{"formula": "MgHg2ZnTe4", "sg": "P-4m2", "case": "+0.5% uniaxial strain along [001]", "xc": "GGA-PBEsol", "calculated E_g (direct) [eV]": 0.324}
{"formula": "Al1 In1 Mg1 Te4", "sg": "I-4", "xc": "PBE0", "calculated E_g (direct) [eV]": 3.033}
{"formula": "Cd3 Mg2 Se4 Te1", "sg": "Imm2", "xc": "r2SCAN+rVV10", "calculated E_g (direct) [eV]": 1.338}
{"formula": "Au2HgSnS2Te2", "sg": "Fmm2", "xc": "HSE", "calculated E_g (direct) [eV]": 0.247}
{"formula": "M'-yttrium orthotantalate", "sg": "P2/c", "xc": "sX-LDA", "calculated E_g (direct) [eV]": 5.776, "expt.": "YTaO4 (C2/c): optical gap = 5.0 eV (single crystal, absorption edge from Tauc plots of polarized transmittance)"}
{"formula": "La1 Na1 O6 Sn2", "sg": "P4/mmm", "xc": "HSEsol", "calculated E_g (direct) [eV]": 3.886}
{"formula": "As1 Bi3 Te6", "sg": "R3m", "xc": "PBEsol0", "calculated E_g (direct) [eV]": 1.064}
{"formula": "Bi1 Br6 Cs2 In1", "sg": "Fm-3m", "case": "+2% (001) biaxial strain", "xc": "WC", "calculated E_g (direct) [eV]": 1.035}
{"formula": "Al1 Li1 O6 Zr2", "sg": "Pmm2", "xc": "revTPSS", "calculated E_g (direct) [eV]": 2.544}
{"formula": "F", "sg": "Cmce", "xc": "r2SCANh", "calculated E_g (direct) [eV]": 5.074}
{"formula": "S2 Se4 Ti1 Zr2", "sg": "P3m1", "xc": "HSE", "calculated E_g (direct) [eV]": 0.820}
{"formula": "hanawaltite (Hg7O3Cl2)", "case": "+2% (001) biaxial strain, out-of-plane dimension fixed", "xc": "HSE", "calculated E_g (direct) [eV]": 1.926, "strain energy E_s [meV atom⁻¹]": 5.204, "half-trace of the in-plane stress tensor (compression negative) [GPa]": 1.711}